First-principles data

| Crystal | Space group | Case | Theory | Volume [Å³/atom] | measured |
|---|---|---|---|---|---|
| B1 calcium monoselenide | - | at 1.5 GPa | r2SCAN meta-GGA | 26 | - |
| akimotoite (magnesium metasilicate) | R-3, #148 | - | DFT-LDA | 9 | volume 8.75 Å³/atom (diffraction) |
| hexagonal VMoN2 | P-6m2, #187 | - | optB86b-vdW | 9 | - |
| rhombohedral yttrium oxide fluoride | R-3m, #166 | - | DFT (PBE) | 13 | volume 13.10 Å³/atom (diffraction) |
| hcp magnesium metal | - | +4.5% biaxial strain in the (10-10) plane | DFT (PBE) | 24 | unstrained Mg (P63/mmc): volume 23.79 Å³/atom (diffraction) |
| tetragonal CrCaSe4 | I4_1/amd, #141 | - | PET-OMAD-S (machine-learned potential) | 27 | - |
| δ-Ni2Al3 | - | at 4 GPa | PET-MAD-S 1.6 (machine-learned potential) | 13 | - |
| anti-NiAs-type niobium mononitride | - | +2% biaxial strain in the (0001) plane | DFT (PBEsol) | 11 | unstrained NbN (P63/mmc): volume 10.55 Å³/atom (diffraction) |
| α-NiS | P63/mmc | - | DFT-LDA | 12 | volume 13.60 Å³/atom (diffraction) |
| gallium(III) phosphide | - | +0.8% biaxial strain in the (001) plane | GFN1-xTB (tight binding) | 23 | unstrained GaP (F-43m): volume 20.24 Å³/atom (diffraction) |
| aluminium | - | at 12 GPa | MEAM (force field) | 15 | Al (Fm-3m) at ambient pressure: volume 16.60 Å³/atom (diffraction) |
| α-gallia | - | at 6 GPa | DFT (PBE) | 10 | Ga2O3 (C2/m) at ambient pressure: volume 10.44 Å³/atom (273 K, diffraction) |
| 2H-SnS2 | P-3m1 | at 3 GPa | PET-OMat-S+D3(BJ) (machine-learned potential) | 21 | - |
| RuWMo2 | Fm-3m | - | DFT (PBEsol) | 15 | - |
| half-Heusler NiTiGe | F-43m, #216 | - | DFT (PBEsol) | 15 | - |
| trigonal NbTaCN | P3m1, #156 | - | BLYP | 12 | - |
| tetragonal B2AsSb | P-4m2, #115 | - | r2SCAN meta-GGA | 16 | - |
| cubic Al2RuNi | Fm-3m, #225 | - | PET-OMAD-S (machine-learned potential) | 12 | - |
| hexagonal lutecium | P6_3/mmc, #194 | - | DFT (PBEsol) | 28 | volume 29.50 Å³/atom (diffraction) |
| TiAl3-type Ga3Ta | - | - | DFT (PBE) | 16 | volume 16.05 Å³/atom (diffraction) |
| WC-type tantalum mononitride | - | - | PET-OMAD-S (machine-learned potential) | 11 | volume 10.78 Å³/atom (diffraction) |
| TiTaCN | P4/mmm | - | DFT (PBEsol) | 10 | - |
| half-Heusler ScPtSb | F-43m | - | DFT (PBEsol) | 21 | - |
| rock-salt SrTe | Fm-3m | - | DFT (PBE) | 38 | - |